Computed values

formula	space group	case	method	remark	result	experimental value
Sr₂CaO₂ClBr	No. 107	-	MACE-MPA-0 (machine-learned potential)	without LO-TO splitting	top zone-centre optical mode 531 cm^-1	-
Ga₃BP₃Sb	No. 38	fixed Al₃BP₃Sb cell	DFT (PBEsol)	without LO-TO splitting	top zone-centre optical mode 602 cm^-1	-
Zr₃PtSe₈	No. 164	at a pressure of 1.5 GPa	r2SCAN+D3(BJ)	without LO-TO splitting	top zone-centre optical mode 274 cm^-1	-
InGa₃PSb₃	No. 156	+2% strain applied along the [0001] axis	GAM	-	wavenumber of the lowest-lying optical phonon at the Brillouin zone centre (negative if imaginary) 35.17 cm^-1	-
Li₂TiTeO₆	No. 225	-	DD-r2SCANH	-	calculated Eg 4.30 eV	Li2TiTeO6 (Pnn2): band gap = 3.67 eV
Zr₃Se₄Te₂	No. 164	-	rVV10	without LO-TO splitting	top zone-centre optical mode 237 cm^-1	-
TaPd	No. 129	-	vdW-DF3-opt1	-	N(E) within ~0.2 eV of EF 0.585 states/eV per atom; avg. Fermi velocity vF 4.364 10⁵ m/s	-
GaIn₄As₃N₂	No. 44	-	HSE06 hybrid DFT	-	cell volume per atom 21.2 A^3/atom	-